In9MgLa2 in P-3m1; PET-OMAD-S (machine-learned potential); enthalpy of formation: -0.33 eV atom⁻¹
SnGeBi4Se8 in Cm, nanosheet, 2-layer slab; r2SCAN+D3(BJ); energy of cleavage: 0.36 J m⁻²
Pb2La3Ca3 in R-3m; SevenNet-l3i5 (machine-learned potential); G_Hill: 13.44 GPa; Young's modulus E in the Hill approximation: 35.32 GPa; C11: 54.05 GPa; C12: 24.16 GPa; C13: 18.70 GPa; C33: 53.87 GPa
TiHfN2 in P1, neutral titanium vacancy (site 1 of 3), 24-atom simulation cell; GGA-PBE; mean outward relaxation of the nearest neighbours around the defect: 0.092 Å; maximum host-atom displacement Δr_max: 0.109 Å
Pd2Cd3HgAl2 in Pm; GGA-PBE (remark: doubtful: it includes the strain energy of another functional's geometry); enthalpy of formation: -0.21 eV atom⁻¹
(11-20) AlGaNAs surface in R3m, 7.2 Å slab; GGA-PBE; ionization energy: 5.01 eV
WNbS2Se2 in P-6m2, iodine replacing sulfur, on 1 of 8 sublattice sites; PET-OMat-S (machine-learned potential) (remark: doubtful: it includes the strain energy of another functional's geometry); substitution energy: 1.66 eV
Cs2PtI6 in Fm-3m; PBE0; computed widest gap in the density of states around EF: 1.927 eV; computed occupied-unoccupied gap: 1.927 eV [measured: band gap 1.3 eV (powder, experimental gap)]
niobium disulfide, nanosheet; GGA-PBEsol; computed Eg: 0.00 eV
Zr5AsSb3 in P63/mcm; DFT-LDA; computed Eg: 0.00 eV
TaSiCSn in Pmm2, aluminum replacing tantalum, 12.5% Al substitution; GGA-PBEsol; a-axis lattice constant: 2.984 Å; length of lattice vector b: 3.126 Å; c-axis lattice parameter: 7.196 Å; average distance from the dopant site to its 8 nearest neighbors: 3.045 Å; volume change per atom: 1.552 %
thorium oxysulfide in P4/nmm; GGA-PBEsol; computed widest gap in the density of states around EF: 0.906 eV; computed occupied-unoccupied gap: 0.906 eV [measured: optical gap 2.22 eV (at an unstated temperature, by optical absorption, on a single crystal)]
TaNbC2 in P-6m2; GGA-PBEsol; cell volume per atom: 12.9 Å3/atom
HfZrSe4 in P-3m1, Br substituting for Se (next to 3 Zr), under +1.5% of biaxial strain in the (0001) plane, 25% Br; rev-vdW-DF2 (remark: doubtful); net spin magnetic moment per cell: 0.364 μB; maximum atom-resolved spin moment: 0.166 μB
RbCs3Se6 in Cm; MACE-MPA-0 (machine-learned potential) (remark: doubtful: it relaxed to a cell whose proportions differ from the given one's by over 8%); transverse sound velocity vt of the polycrystalline aggregate: 1.051 km s⁻¹; Debye temperature from elastic constants: 102.1 K
Sc5AlN6 in C2/m, (100) surface, 19.9 Å film; HSE06+D3(BJ); CBM depth below vacuum: 2.80 eV
MgPbHfTiO6 in R3m; GGA-PBE (remark: doubtful: the cell and its end members may not have kept one structure); excess enthalpy over a mechanical mixture of R3m Pb2HfTiO6 and R3m Mg2HfTiO6: 14.37 meV atom⁻¹
zinc silicon nitride in R3m, neutral interstitial oxygen, 28 atoms per supercell, pure elements as reference; GGA-PBEsol; defect formation enthalpy ΔHf: -0.06 eV
(110) InLi3 surface in Fm-3m, 9.4 Å slab; RPBE; computed Eg: 0.00 eV
(11-20) Al2NP surface in P3m1, 5.2 Å slab; GGA-PBEsol; ⟨dNN⟩: 1.967 Å; separation of the film's two opposite outermost atomic planes: 4.324 Å; minimum interatomic distance: 1.809 Å
(010) NiPdPtFe3 surface in Amm2, 5.5 Å slab; GGA-PBEsol; net magnetic moment μ: 1.75 Bohr magnetons per atom
PtSe2, sheet; GGA-PBEsol; CBM depth below vacuum: 4.34 eV
(110) PdCs2F6 surface in Fm-3m, 9.5 Å slab; GGA-PBE; ionization energy: 7.08 eV
MoNi, (101) film, about 11 Å thick ({111} on the underlying cubic axes), with Pt for the outermost Ni; GGA-PBE; density of states N(E) averaged over approximately EF ± 0.2 eV: 1.048 states/eV per atom
GaIn3Se2S2 in Pm; PET-OMat-S+D3(BJ) (machine-learned potential); cell volume per atom: 26.5 Å3/atom
(11-20) rubidium hexafluoroarsenate surface in R-3, 7.6 Å slab; PBEsol+D3(BJ); computed Eg: 5.71 eV
Sn2Hf2Se5S3, nanosheet; SCAN; CBM depth below vacuum: 6.21 eV
In3P2As in I-4m2; r²SCAN; C44: 43.01 GPa; ν_VRH: 0.285; vL (polycrystal): 4.645 km s⁻¹; transverse sound velocity vt of the polycrystalline aggregate: 2.545 km s⁻¹; Debye temperature from elastic constants: 282.9 K
(010) chromium diantimonide surface in Pnnm, 10.1 Å slab; GGA-PBEsol; surface energy per unit area: 1.04 J m⁻²
3R-MoSe2 in R3m, sheet, 4 layers; rVV10; ⟨dNN⟩: 2.569 Å; distance between the outermost atomic planes: 23.07 Å; mean layer spacing: 6.567 Å
Sr in Im-3m, (001) surface, 21.0 Å film; GGA-PBEsol; computed Eg: 0.00 eV [measured: bulk Sr (Fm-3m): band gap 0 eV (a metal, no gap)]
(311) fcc copper surface, 14.0 Å slab; GGA-PBEsol; density of states N(E) averaged over approximately EF ± 0.2 eV: 0.324 states/eV per atom